Calculated properties

Q: What does HSE give for CuAl2AsSe2 in I-4m2, tetragonal?
A: The calculated smallest direct band-gap energy Eg,dir is 1.83 eV.

Q: What does r²SCAN give for AgGaSeS in Cc?
A: The total magnetic moment per atom is 0.00 μB per atom.

Q: What does r²SCAN+rVV10 give for the ordered NbI2.5Br0.5(011) surface in Pmmn, orthorhombic?
A: The ionisation energy is 4.93 eV.

Q: What does r²SCAN with independent particles and HSE06's gap, where absorption reaches 1 per μm give for TiO2 (titanium(IV) oxide) in Pbcn, orthorhombic (gap: HSE06, wavelength: 589, thickness: 500)?
A: The threshold energy hν for an absorption coefficient of 1 per micron is 4.08 eV.

Q: What does r²SCAN give for Ir5Sn6Bi in I4mm, tetragonal?
A: The room-temperature resistivity is 65.8 micro-ohm cm.

Task: estimate the r²SCAN result for the GdYH2O2(110) surface in Pmc2_1, orthorhombic.
Answer: ionisation energy 5.62 eV

Q: What does Boltzmann equation in PET-MAD, on a structure that the potential relaxed and DFT didn't give for CdZnNI in Pbca, orthorhombic (temperature: 300)?
A: The relative coherence contribution to the lattice thermal conductivity at room temperature (BTE, machine-learned potential) is 27.88 %, the four-phonon scattering fraction for heat-carrying phonons at room temperature (BTE, MLIP) is 15.6 %, the phonon mean free path at 50% cumulative lattice thermal conductivity at room temperature (BTE, machine-learning potential) is 6.6 nm, the 300 K lattice thermal conductivity (LTC) along a from the Peierls–Boltzmann equation using a machine-learned potential is 0.76 W/(m·K), the κ_lat along the b axis at room temperature from the phonon Boltzmann equation with a machine-learned potential is 2.05 W/(m·K) and the c-axis lattice thermal conductivity at room temperature from the Boltzmann transport equation with a machine-learned potential is 0.71 W/(m·K).

Task: estimate the HSE result for famatinite-type In0.25Ga0.75N.
Answer: calculated electronic band gap 2.15 eV
As measured, In0.25Ga0.75N (alloy, wurtzite, P63mc) has a band gap of 2.71 eV (film, spectroscopic ellipsometry).

Q: What does HSE give for Cs3TaTe4 in Pnma, orthorhombic?
A: The calculated smallest direct band-gap energy Eg,dir is 2.38 eV.

Q: What does r²SCAN+rVV10 give for (NH4)2K10NaZn6RhF28 in P1, triclinic?
A: The shear elastic modulus is 25 GPa and the Young's modulus is 65 GPa.

Task: estimate the r²SCAN result for Sc3AlH in Pm-3m, cubic.
Answer: atomic volume 17.5 Å³/atom

Q: What does r²SCAN give for CsBaBi in Pnma, orthorhombic?
A: The ΔEf is -0.93 eV per atom.

Q: What does r²SCAN+rVV10 give for GeS2 (germanium disulphide) in Cmc2_1, orthorhombic?
A: The ρ is 3.26 g/cm^3, the ΔE vs. competing phases is 30 meV atom⁻¹ and the cohesive energy per atom is 3.77 eV per atom.
Experimentally, GeS2 (orthorhombic, Fdd2) has a density of 2.94 g/cm³ (287 K). Experimentally, GeS2 (phase not stated) has a cohesive energy of 3.63 eV per atom (heats of formation).

Task: estimate the r²SCAN result for YTcRu in Amm2, orthorhombic.
Answer: atomic volume 18.0 Å³/atom

Q: What does r²SCAN, intrinsic part, bands filled at 300 K give for Pa3Ge2 in P4/mbm, tetragonal?
A: The intrinsic spin Hall conductivity calculated with r²SCAN is 15 ħ/e S/cm and the σSH (r2SCAN, spin ∥ spin current) is 139 ħ/e S/cm.

Q: What does r²SCAN give for calcite-type aluminium orthoborate?
A: The ρ is 3.60 g/cm^3, the ΔE vs. competing phases is 2 meV atom⁻¹ and the cohesive energy per atom is 6.62 eV per atom.